Simulation summary

1. HP1-silicon(IV) sulfide: HSE06+D3 V/N 23.9 Å³/atom; vs lab value: SiS2 (I-42d): volume = 21.34 Å³/atom (diffraction)
2. V4Mo3Fe [P4/mmm]: PBEsol V/N 13.5 Å³/atom
3. Zr3Co2Cu [Cmmm]: optB88-vdW V/N 16.2 Å³/atom
4. rock-salt CdS [Fm-3m], at 2.5 GPa: SevenNet-0 (machine-learned potential) V/N 20.2 Å³/atom; vs lab value: CdS (F-43m) at ambient pressure: volume = 24.81 Å³/atom (diffraction)
5. intermetallic Ni₄Cu₃ [I4/mmm, No. 139], -0.75% biaxial strain in the (001) plane: MACE-MPA-0 (machine-learned potential) V/N 11.3 Å³/atom
6. intermetallic Ni₃In₄Sn [P4mm, No. 99], +1.5% uniaxial strain along [110]: SevenNet-0 (machine-learned potential) V/N 18.7 Å³/atom
7. intermetallic Hf₃Co₂Ag₃ [P-62m, No. 189]: SevenNet-0 (machine-learned potential) V/N 17.5 Å³/atom
8. Co9AgCu2 [P-1]: MACE-MPA-0 (machine-learned potential) V/N 11.7 Å³/atom